At the r²SCAN level, TiAgCuSn (space group F-43m) shows a volume of 17 Å³/atom. According to PET-OMAD-S (machine-learned potential), Ba2AuCu (space group R3m) (uniaxial [1-100] strain of -2.4%) has a volume of 38 Å³/atom. At the HSE12 level, MnP-type NiSi (space group Pnma) (+1% uniaxial strain along [100]) shows a volume of 12 Å³/atom. When unstrained NiSi (Pnma) is measured, the volume is 12.15 Å³/atom (diffraction). At the r²SCAN level, Ca5MgLa4 (space group P2/m) shows a volume of 39 Å³/atom. According to PET-OMAD-S (machine-learned potential), stannite-type Cu2HgGeTe4 has a volume of 28 Å³/atom. At the PET-MAD-S 1.6 (machine-learned potential) level, AlGeO3 (space group P-31m) (at p = 5 GPa) shows a volume of 11 Å³/atom. At the TM level, TiMo4AlC2 (space group P-6m2) shows a volume of 13 Å³/atom. At the PBEsol level, BaCaSn (space group P-1) shows a volume of 37 Å³/atom. According to PBEsol, B20 PtAl (space group P213) (+0.8% biaxial strain in the (111) plane) has a volume of 15 Å³/atom. According to r2SCAN+SOC, MnP-type WP (space group Pnma) has a volume of 15 Å³/atom. When it is measured, the volume is 14.39 Å³/atom (diffraction). According to optB88-vdW, tetragonal Pt2Si has a volume of 16 Å³/atom. Measurements on Pt2Si (I4/mmm) find a volume of 15.49 Å³/atom (diffraction). At the OFR2 level, HfCu2Zn (space group P4/mmm) shows a volume of 15 Å³/atom. At the HSE06 level, KSnH (space group P21/m) shows a volume of 28 Å³/atom. According to PET-OMat-S (machine-learned potential), RbSc2Cl7 (space group Cmmm) (-3% biaxial strain in the (001) plane) has a volume of 26 Å³/atom. According to PBEsol, MgPtCuIn (space group F-43m) has a volume of 16 Å³/atom. At the vdW-DF2 level, CrIrSe (space group Cmcm) shows a volume of 20 Å³/atom.